Compound & Space group & Functional & Average volume per atom [Å^3/atom] & expt. \\
\hline
Pd2ZrSn & Fm-3m & optB86b-vdW & 17.9 & - \\
RuGa2 & Fddd & r²SCANh & 13.9 & - \\
wurtzite gallium nitride & - & OFR2 & 11.5 & volume 11.52 Å³/atom (diffraction) \\
delafossite LaCuO2 & R-3m & r2SCAN meta-GGA & 18.1 & volume 18.10 Å³/atom (diffraction) \\
monoclinic lithium metaborate & - & r²SCANh & 9.2 & volume 9.26 Å³/atom (diffraction) \\
monoclinic TaCl3 (tantalum trichloride) & C2/m, monoclinic & r²SCAN+D3 & 23.1 & TaCl3 (Fd-3m): volume 41.17 Å³/atom (diffraction) \\
orthorhombic Fe4O5 & Cmcm, orthorhombic & PBE+U & 10.4 & volume 9.94 Å³/atom (diffraction) \\
cubic Laves phase LaAl2 & Fd-3m & HSE06+D3 & 21.2 & - \\
iseite (Mn2Mo3O8) & - & r²SCAN+U & 11.5 & volume 11.50 Å³/atom (diffraction) \\
face-centered cubic lead & - & optB88-vdW & 31.7 & volume 30.32 Å³/atom (diffraction) \\
BaSO4 & Pnma & PBE+D3 & 14.6 & volume 14.44 Å³/atom (diffraction) \\
IrSn2 & Fm-3m & revPBE+D3 & 21.2 & volume 21.22 Å³/atom (diffraction) \\